DFT results

Compound  Space group  Case  Functional  Cell volume per atom [A^3/atom]  lab value
LiHfPtIn  F-43m  -  LAK  17.5  -
Al$_{2}$IrRh  Fm$\bar{3}$m, cubic  -  DFT (r2SCAN)  13.3  -
Au$_{2}$LaMgZn$_{2}$  P$\bar{3}$m1, trigonal  -  DFT (r2SCAN)  20.5  -
OSSb  I4/mmm, tetragonal  uniaxial strain ∥ [110]: -2%  HISS  16.9  -
Au$_{2}$CuPt$_{3}$  P$\bar{3}$m1, trigonal  -  EAM (force field)  15.0  -
BaHPZn  P3m1, trigonal  -  rSCAN  19.5  -
LuO$_{2}$Sb  C2/m, monoclinic  -  SevenNet-0 (machine-learned potential)  17.3  -
AsB$_{4}$P$_{2}$Sb  P3m1, trigonal  -  DFT (r2SCAN)  13.7  -
Be$_{3}$Hg$_{2}$S$_{2}$Te$_{3}$  Imm2, orthorhombic  -  DFT (PBEsol)  22.9  -
TaWSe2Te2  P3m1  +1% biaxial strain in the (0001) plane  rVV10  25.2  -
InOSr$_{3}$  Pm$\bar{3}$m, cubic  (001) in-plane biaxial strain of -2%  revTPSS  27.7  -
AgLa$_{5}$S$_{8}$  F$\bar{4}$3m, cubic  -  DFT (LDA)  28.6  -
Pt2RhCu5  I4/mmm  -  DFT (PBEsol)  12.7  -
BC8 Si  -  P = 4 GPa  SG4  17.0  Si (Ia-3) at ambient pressure: volume = 18.26 Å³/atom (diffraction)
W3Mo6MnCr2  Imm2  -  r²SCAN+rVV10  14.5  -
CaPo  Fm-3m  -  PBEsol+SOC  33.8  -
AuO$_{4}$Sb  I$\bar{4}$, tetragonal  -  DFT (PBEsol)  15.2  -
CdZn3S4  R3m  at 0.5 GPa  hybrid DFT (HSE06)  21.1  -
infinite-layer CaCuO$_{2}$  -  (110) in-plane biaxial strain of +0.8%  optB86b-vdW  11.8  -
Y3GaC  Pm-3m  -  PET-OMat-S (machine-learned potential)  22.9  -
Mg$_{2}$N$_{2}$Zn  I4/mmm, tetragonal  uniaxial strain ∥ [100]: +2%  DFT (r2SCAN)  12.0  -
ordered Y$_{2}$Se$_{0.5}$S$_{2.5}$  Cm, monoclinic  -  PET-OMat-S (machine-learned potential)  26.5  -
C$_{3}$Ge$_{5}$  I$\bar{4}$2m, tetragonal  -  SCAN+rVV10  14.2  -
BaF$_{6}$Si  R$\bar{3}$m, rhombohedral  -  DFT (PBEsol)  12.9  volume = 13.08 Å³/atom (diffraction)